Computed values

compound; space group; system; functional; remark; result; experiment
MnFe₃; R-3m; -; PBE; -; "density of states within about 0.2 eV of the Fermi energy 1.123 states/eV per atom; average electron speed at the Fermi level 2.846 10⁵ m/s; spin polarization around the Fermi energy 48.30 %; maximum spin magnetic moment on a single atom 2.024 μ_B"; -
ordered Si₁.₅Sn₀.₅C; I-4m2; pressurized to 5 GPa; PBEsol; -; density of states within about 0.2 eV of the Fermi energy 0.261 states/eV per atom; -
Zr3O; P6322; -1.5% uniaxial strain along [11-20], other dimensions held; PBE; -; "density of states within about 0.2 eV of the Fermi energy 0.698 states/eV per atom; E(ε) − E(0) 2.541 meV/atom; axial stress under uniaxial loading (tensile positive) -3.065 GPa"; -
HAuO2; Pmn21; at 10 GPa; PBE; -; density of states within about 0.2 eV of the Fermi energy 0.380 states/eV per atom; -
MnCo3; R-3m; -1% biaxial strain in the (0001) plane; PBE; -; "density of states within about 0.2 eV of the Fermi energy 1.113 states/eV per atom; average electron speed at the Fermi level 2.897 10⁵ m/s; spin polarization around the Fermi energy -41.29 %; maximum spin magnetic moment on a single atom 2.700 μ_B"; unstrained Co0.75Mn0.25 (alloy, Fm-3m): ordered moment = 0.6 μB (for Co, average moment)
Cu6Ir3Pt; P-6m2; at 8 GPa; PBE+D3(BJ)-ATM; -; density of states within about 0.2 eV of the Fermi energy 0.919 states/eV per atom; -
SnSiGe2; P3m1; -2% biaxial strain in the (0001) plane; PBE; -; "density of states within about 0.2 eV of the Fermi energy 0.104 states/eV per atom; E(ε) − E(0) 9.335 meV/atom; mean in-plane stress σ∥ (positive = tensile) -2.831 GPa"; -
HfSTe; -; two-dimensional (2D) nanosheet; PBE; doubtful; density of states within about 0.2 eV of the Fermi energy 0.179 states/eV per atom; -
AuNi₂SbO₄; P2/m; -; PBEsol; -; density of states within about 0.2 eV of the Fermi energy 0.580 states/eV per atom; -
NbWS₃Se; P3m1; +2% uniaxial deformation along [11-20], cell otherwise fixed; optB86b-vdW; -; density of states within about 0.2 eV of the Fermi energy 0.458 states/eV per atom; -
hexagonal diplatinum silicide; -; -2.4% equibiaxial strain in (0001); PW91; -; "density of states within about 0.2 eV of the Fermi energy 0.219 states/eV per atom; E(ε) − E(0) 10.87 meV/atom; mean in-plane stress σ∥ (positive = tensile) -5.230 GPa"; -
In₅N₂Sb₃; I-4m2; -; LDA; -; density of states within about 0.2 eV of the Fermi energy 0.328 states/eV per atom; -
ordered Sn₀.₂₅Ge₀.₃₇₅Si₀.₃₇₅; Pm; -; LDA; doubtful; density of states within about 0.2 eV of the Fermi energy 0.055 states/eV per atom; -
Mg₂AgPt; Fm-3m; pressurized to 8 GPa; PBEsol; -; density of states within about 0.2 eV of the Fermi energy 0.300 states/eV per atom; -
InB₂N₂Sb; P3m1; -; rev-vdW-DF2; -; density of states within about 0.2 eV of the Fermi energy 0.129 states/eV per atom; -
AuCuSnBi; P3m1; +2% biaxial strain in the (11-20) plane; PW91; -; "density of states within about 0.2 eV of the Fermi energy 0.438 states/eV per atom; average electron speed at the Fermi level 7.990 10⁵ m/s; E(ε) − E(0) 4.613 meV/atom; mean in-plane stress σ∥ (positive = tensile) 1.587 GPa"; -